Simulation summary

## TlLu₆Sc₅O₁₈ [Pc]
hybrid DFT (HSE06) results
volume: 12.3 Å3/atom

## CoRh₂Se₄ [Cm]
r2SCAN+rVV10 results
net magnetic moment μ: 0.00 μB/atom

## Ca₅IrGe₂ [Fmmm]
DFT (r2SCAN) results
volume: 26.5 Å3/atom

## β-Fe₂O(PO₄) [I4₁/amd]
r2SCAN+U results
volume: 11.3 Å3/atom
experimental value: volume = 11.13 Å³/atom (17 K, diffraction)

## KCuGaF₆ [P4/nmm]
r2SCAN+rVV10 results
theoretical density: 3.94 g/cm3
E_coh: 4.11 eV per atom

## NaNi₄Sb₂ [R3̄m]
DFT (r2SCAN) results
heat of formation: -0.21 eV per atom

## Rb₃La₂Sb₃ [Pmmn]
r2SCAN+rVV10 results
heat of formation: -0.84 eV per atom

## Ta₈W₃Re₅S₂ [P4mm]
r2SCAN+rVV10 results
heat of formation: -0.46 eV per atom

## KMn₂O₃ [Immm]
r2SCAN+U results
volume: 13.1 Å3/atom

## double perovskite Bi₂NiMnO₆ [P2₁/c]
r2SCAN+U results
theoretical density: 8.99 g/cm3
decomposition energy (negative if stable): 19 meV atom⁻¹

## CoGaN₂ [I4̄2d]
DFT (r2SCAN) results
volume: 11.0 Å3/atom

## K₂BiTaO₆ [P4/mbm]
hybrid DFT (HSE06) results
computed band gap: 0.61 eV